Calculated properties

| compound | symmetry | system | method | remark | result | experiment |
|---|---|---|---|---|---|---|
| LiSr8Mn15Sb16 | Cm, #8 | - | HSE | - | computed band gap Eg 0.0 eV | - |
| Zr3SiO8 | I-42m | - | G0W0 with spin-orbit coupling | - | computed band gap Eg 6.2 eV | - |
| Ta2Cr3Si | P63/mmc, #194 | - | GGA-PBEsol | - | crystallographic density Dx 11.29 g/cm^3; E_hull (compound itself excluded from the hull) -71 meV per atom; total DOS at the Fermi energy 0.40 per eV per atom | - |
| ZnIn2GeN4 | I-42m, #121 | Na at an interstitial site (Na(i)) | r²SCAN | with one Zn atom pushed out of its site, may include the filling of a band, with the framework broken | Na binding energy (one added atom) -2.38 eV | - |
| Zr2Ge | I4/mcm | - | r2SCAN+rVV10, at 300 K with vibrations | - | V(300 K) from r2SCAN with phonon contributions 20.01 Å^3/atom | - |
| Ti3VO8 | C222 | - | r2SCAN+U+rVV10 | - | volume 11 Å^3/atom | - |
| Ti3Sn2O10 | Cmm2, #35 | - | r²SCAN | - | crystallographic density Dx 5.40 g/cm^3; E_hull (compound itself excluded from the hull) 36 meV per atom; atomization energy per atom 5.97 eV/atom | - |
| tetradymite-type Bi2Te2Se | R-3m | - | r2SCAN+D4 | - | crystallographic density Dx 7.48 g/cm^3; E_hull (compound itself excluded from the hull) -12 meV per atom | density 8.08 g/cm³ (kawazulite, calculated from X-ray cell) |
| Ca2ThHf6O16 | R-3, #148 | neutral O-site vacancy (V(O)) | r²SCAN | - | net magnetic moment of the vacancy supercell relative to the pristine supercell 0.00 μB | - |
| ScHf2N3 | P-3m1, #164 | - | r²SCAN | - | crystallographic density Dx 10.69 g/cm^3; E_hull (compound itself excluded from the hull) 11 meV per atom; atomization energy per atom 7.26 eV/atom; total DOS at the Fermi energy 0.24 per eV per atom | - |
| Sr3Ga2O6 | R-3m, #166 | - | r2SCAN+U | - | formation energy -2.7 eV/atom | - |
| SrRh3Sb2 | C2/m, #12 | - | r²SCAN | - | computed band gap Eg 0.0 eV | - |
| CaBi2 | C2/m | - | r2SCAN+rVV10 | - | volume 32 Å^3/atom | CaBi2 (Cmcm): volume 30.82 Å³/atom (diffraction) |
| La2Zn2O5 | Pnma | - | the study of doping limits (r2SCAN, against HSE06's band edges) | - | CBM energy minus n-type Fermi-level pinning energy 1.06 eV; Fermi-level limit for hole doping, measured upward from the top of the valence band 0.06 eV | - |
| TlSe-type In0.5Ga0.5Se | - | - | r2SCAN+rVV10 | - | crystallographic density Dx 5.62 g/cm^3; E_hull (compound itself excluded from the hull) 86 meV per atom; atomization energy per atom 3.35 eV/atom; total DOS at the Fermi energy 0.03 per eV per atom | - |
| Tm2Cu2Pb | Cmmm, #65 | - | r²SCAN | - | crystallographic density Dx 10.72 g/cm^3; E_hull (compound itself excluded from the hull) 12 meV per atom; total DOS at the Fermi energy 0.62 per eV per atom | - |